hybrid DFT (HSE06) run on PdSeO3 (space group No. 11), biaxial ε_∥ = -2.4%, (001) plane finished: calculated energy band gap = 2.63 eV [experiment: PdSeO3 (P21/m): optical gap 2.71 eV (nanostructure, 2 layers, UV-vis absorption)]
DFT-PBEsol run on FeLaSr2O6 (space group No. 225) (remark: not the ground state; doubtful: two programs disagree under PBEsol) finished: calculated energy band gap = 0.43 eV
r2SCAN-L run on ZrPd2Au (space group I4/mmm) finished: calculated energy band gap = 0.00 eV
hybrid DFT (HSE06) run on hexagonal Ga2S3, biaxial ε_∥ = +1%, (0001) plane finished: calculated energy band gap = 2.92 eV [experiment: unstrained Ga2S3 (Cc): band gap 3.2 eV]
r2SCAN0 run on Ge5Si (space group P3m1) (remark: doubtful: the run may have ended in a false, metastable or unconverged electronic or spin state) finished: calculated energy band gap = 1.75 eV
hybrid DFT (HSE06) run on MnZnF6 (space group No. 148) finished: calculated energy band gap = 4.86 eV
DFT-PBEsol run on Ti3Ta3Ge2Si (space group No. 189), with the lattice vectors of Zr3Ti3Ge2Si finished: calculated energy band gap = 0.00 eV
DFT (r2SCAN) run on Zr4SiSn (space group No. 97) finished: calculated energy band gap = 0.00 eV
HSE12 run on VW3CN3 (space group P-6m2) finished: calculated energy band gap = 0.00 eV
hybrid DFT (HSE06) run on gamma'-MoC (space group No. 194), at 12 GPa finished: calculated energy band gap = 0.00 eV [experiment: MoC (phase not stated) at ambient pressure: band gap 0 eV (a metal, no gap)]
DFT (LDA) run on Pt2ZrS2Se4 (space group No. 12) finished: calculated energy band gap = 0.53 eV
vdW-DF2 run on Li2O (space group Pnma), +2.4% biaxial strain in the (001) plane finished: calculated energy band gap = 5.02 eV [experiment: unstrained Li2O (Fm-3m): optical gap 6.6 eV (optical absorption)]